Simulation summary

Within DFT (PBE), cubic ZrO2 is found to have a shear modulus of 104 GPa and a Young's modulus of 272 GPa. As measured, it has a Young's modulus of 210 GPa (cubic). As measured, ZrO2 (monoclinic, P21/c) has a shear modulus of 97 GPa (polycrystal, extrapolated to zero porosity).

MnPd2F6 (P4_2/mnm) was studied in r2SCAN+U, where its formation energy equals -1.93 eV per atom.

GaTaO4 (Cmmm) was studied in DFT (r2SCAN), where its theoretical band gap equals 2.54 eV. Measurements on GaTaO4 (P2/c) find a band gap of 4.61 eV (powder, diffuse reflectance).

Within r2SCAN+U, alpha-GaF3 is found to have a magnetic moment of 0.00 μB per atom.

BaBe2TiO5 (R3m) was studied in DFT (r2SCAN), where its formation energy equals -3.11 eV per atom.

LiMn3CrO8 (R3m) was studied in r2SCAN+U, where its largest atomic moment equals 2.71 μB, its magnetisation equals 1.03 T and its lead of parallel spins over the best other order equals 2 meV per magnetic atom.

Cd(OH)2·4H2O (C2) was studied in r2SCAN+rVV10, where its density equals 2.66 g/cm³, its energy above competing phases equals 33 meV/atom and its cohesive energy equals 3.53 eV/atom.

Ba2BC2N2(CN) (R3m) was studied in DFT (r2SCAN), where its formation energy equals -0.47 eV per atom.

Y2RuZn3 (R-3m) (compare: mixture) was studied in PBEsol against the same mixture, where its energy in PBEsol above the mixture of its competing phases equals -4 meV per atom.

Within r2SCAN+U, grattarolaite (Fe3O3(PO4)) (R3m) is found to have a magnetic moment of 0.00 μB per atom.

CoCl2 (Pnnm) was studied in r2SCAN+rVV10, where its formation energy equals -1.04 eV per atom. As measured, CoCl2 (CdCl2 type, R-3m) has a formation enthalpy of -313 kJ/mol.

Within r2SCAN+rVV10, CdAl2Se4 (Fd-3m) is found to have a formation energy of -0.92 eV per atom.